First-principles data

[DFT-PBE] ordered CsI0.5Br0.5 (space group Fm-3m, No. 225), -0.8% biaxial strain parallel to (001): V/N = 47.0 Å^3/atom
[DFT-PBEsol] Cu3Br2I (space group I4/mmm, No. 139): V/N = 19.6 Å^3/atom
[DFT (r2SCAN)] ordered W0.5Mo0.5O3 (space group Cmm2, No. 35), +1.5% strain applied along the [001] axis: V/N = 14.2 Å^3/atom
[MACE-MPA-0 (machine-learned potential)] ordered In0.5Ga0.5AlSe3 (space group Cm, No. 8): V/N = 26.6 Å^3/atom
[DFT-PBE] hcp ruthenium metal (space group P63/mmc, No. 194): V/N = 13.9 Å^3/atom; vs experiment: volume = 13.55 Å³/atom (diffraction)
[PBE+D3(BJ)] tetradymite-type Sb2SeTe2, +3% strain applied along the [11-20] axis: V/N = 30.0 Å^3/atom; vs experiment: unstrained Sb2SeTe2 (R-3m): volume = 30.32 Å³/atom (302 K, diffraction)
[EAM (force field)] Fe3Co2Ni (space group P4/mmm, No. 123): V/N = 11.4 Å^3/atom
[DFT-PBEsol] ordered In0.25Al0.75Sb (space group Amm2, No. 38): V/N = 30.6 Å^3/atom
[DFT (LDA)] B2 cobalt aluminide (space group Pm-3m, No. 221): V/N = 11.0 Å^3/atom
[DFT (LDA)] Sn2Mo2S7Se (space group P3m1), +0.5% uniaxial strain along [11-20]: V/N = 19.1 Å^3/atom
[SevenNet-0 (machine-learned potential)] HfSiO4 (hafnium orthosilicate) (space group F-43m, No. 216): V/N = 23.3 Å^3/atom; vs experiment: HfSiO4 (I41/amd): volume = 10.73 Å³/atom (diffraction)
[DFT-PBE] Co2PtNi (space group Cmmm, No. 65): V/N = 12.3 Å^3/atom
[DFT-PBE] FeNiO2 (space group P3m1, No. 156), -1.2% biaxial strain parallel to (0001): V/N = 9.5 Å^3/atom
[DFT-PBEsol] Ag2AuSn (space group Fm-3m, No. 225): V/N = 18.5 Å^3/atom
[DFT (LDA)] BiSbTe3 (space group Cm, No. 8), under 1 GPa: V/N = 30.9 Å^3/atom
[DFT (LDA)] fluorite titania (space group Fm-3m, No. 225), under 7.5 GPa: V/N = 8.6 Å^3/atom; vs experiment: TiO2 (P42/mnm) at ambient pressure: volume = 10.39 Å³/atom (diffraction)